Computed values

As measured, MnGeO3 (R-3) has an ordered moment of 4.6 μB (for Mn, at 4.2 K, by neutron diffraction, on a powder). According to PBEsol, ilmenite-type manganese metagermanate (R-3, rhombohedral) (remark: doubtful: differences from other cells or methods may come from unequal k-meshes, smearings or other settings) has a largest spin moment on one atom of 3.954 μB. As measured, Fe3O4 (Fd-3m) has an ordered moment of 3.82 μB (for Fe, A site, polarized neutron diffraction). At the PBEsol level, ferrosoferric oxide (Fe3O4) (I4_1md, tetragonal) (remark: doubtful) shows a largest spin moment on one atom of 3.490 μB. Measurements on Nd2NiO4 (P42/ncm) find an ordered moment of 3.2 μB (for Nd, at 1.5 K, by neutron diffraction, on a polycrystal). According to PBE+U, neodymium nickel oxide (Nd2NiO4) (I4/mmm, tetragonal) (P = 9 GPa) (remark: not the ground state) has a largest spin moment on one atom of 2.864 μB. Experimentally, unstrained MnO2 (rutile, P42/mnm) has an ordered moment of 2.34 μB (for Mn, neutron scattering). According to r2SCAN+rVV10, beta-manganese(IV) oxide ((100) plane strained biaxially by -1.5%) has a largest spin moment on one atom of 2.675 μB. According to PBE, Hf6Ni7Ga16 (Fm-3m) has a largest spin moment on one atom of 0.000 μB. According to PBE, copper indium fluoride (CuInF4) (Cmmm, orthorhombic) has a largest spin moment on one atom of 0.141 μB. According to PBE+U, Mn2SbNbO6 (Cmcm, orthorhombic) has a largest spin moment on one atom of 4.590 μB. At the PBE+U level, strontium iron iridium oxide (Sr6FeIr2O12) (C2/m, monoclinic) shows a largest spin moment on one atom of 4.240 μB. At the HSE03 level, hafnium vanadium sulfide (Hf3VS8) (P-3m1, trigonal) ((0001) plane strained biaxially by +2%) shows a largest spin moment on one atom of 1.160 μB. According to RPBE, MnZnS2 (Cm) (+0.5% biaxial strain in the (001) plane) has a largest spin moment on one atom of 4.049 μB. At the r²SCAN level, Fe2P3O10 (P2_1/m, monoclinic) shows a largest spin moment on one atom of 3.990 μB. At the r²SCAN level, cadmium vanadium oxide (CdV3O7) (R-3, rhombohedral) shows a largest spin moment on one atom of 0.950 μB. According to PBE, lead cobalt zirconium oxide (PbCo2ZrO6) (P4/mmm, tetragonal) (remark: doubtful) has a largest spin moment on one atom of 0.224 μB. At the PBE level, Li3CaMnN3 (R-3) shows a largest spin moment on one atom of 1.575 μB. At the HSE03 level, half-Heusler DyNiSb shows a largest spin moment on one atom of 5.030 μB. According to r²SCAN, Sr2MnVO6 (C2/m) has a largest spin moment on one atom of 3.600 μB. At the HSEsol level, chromium(III) tantalate (CrTaO4) (Pmn2_1, orthorhombic) shows a largest spin moment on one atom of 2.368 μB. At the r²SCAN level, NaMn4SbO7 (Cmc2_1, orthorhombic) shows a largest spin moment on one atom of 4.440 μB. Experimentally, FeAs (Pnma) has an ordered moment of 0.5 μB (MnP type, for Fe, double helix magnetic order). At the vdW-DF-cx level, MnP-type iron monoarsenide shows a largest spin moment on one atom of 0.973 μB. According to revPBE, Ag2MnSnS4 (I-42m) (+2% biaxial strain in the (001) plane, other dimensions held) has a largest spin moment on one atom of 4.127 μB. According to SCAN, SrCaFeTaO6 (F-43m, cubic) has a largest spin moment on one atom of 4.156 μB. According to PBE, ilmenite-type manganese metastannate ((0001) plane strained biaxially by -1.5%) has a largest spin moment on one atom of 4.425 μB, an energy relative to the unstrained cell of 5.364 meV/atom and a mean in-plane stress, positive in tension of -4.348 GPa. At the r²SCAN level, vanadium palladium oxide (V3Pd2O9) (Cc, monoclinic) shows a largest spin moment on one atom of 0.950 μB. Experimentally, NiTa2O6 (P42/mnm) has an ordered moment of 1.93 μB (for Ni, at 2 K, by neutron diffraction, on a powder). At the PBEsol level, nickel tantalate (NiTa2O6) (P-1, triclinic) ((001) plane strained biaxially by -2%) shows a largest spin moment on one atom of 1.503 μB, an energy relative to the unstrained cell of 5.464 meV/atom and a mean in-plane stress, positive in tension of -3.649 GPa.